Calculated properties

AlPS4 [P-42c], +1.6% biaxial strain in the (001) plane by PBE+D3(BJ) (remark: without LO-TO splitting) -> highest phonon wavenumber at q = 0 (without LO–TO splitting) 575 cm^-1
Li2SbOF5 [No. 144] by LDA -> average electron effective mass 0.81 m_e
Sr2TiRuO6 [No. 87], -1.2% biaxial strain in the (100) plane by MACE-MPA-0 (machine-learned potential) -> V/N 12 Å³/atom
SrCaTi2O6 [No. 38] by r²SCAN (remark: doubtful) -> ⟨d_NN⟩ 2.016 Å, Ca-site bond distance averaged over the first neighbor shell 2.434 Å
PbO, sheet, +0.5% uniaxial strain along a shortest lattice vector by GGA-PBEsol -> lattice parameter a 4.740 Å, cell parameter along the b axis 5.516 Å, ⟨d_NN⟩ 2.228 Å, vertical distance between the top and bottom atoms 2.709 Å, min. O–1NN distance 2.228 Å, longest O bond length in the first coordination shell 2.471 Å
MoSeTe [No. 187], -2% biaxial strain in the (0001) plane by rev-vdW-DF2 -> lattice parameter a 3.347 Å, c 13.68 Å, crystal density 7.571 g cm⁻³, ⟨d_NN⟩ 2.626 Å, min. Mo–1NN distance 2.550 Å, longest Mo bond length in the first coordination shell 2.703 Å
MgCdZn2O4 [No. 156], +2.25% biaxial strain in the (11-20) plane by GGA-PBE -> V/N 14 Å³/atom
MgSiO3 [Imm2], started as Cm by PBE+D3 -> V/N 9 Å³/atom; vs lab value: MgSiO3 (Pbca): volume 10.42 Å³/atom (diffraction)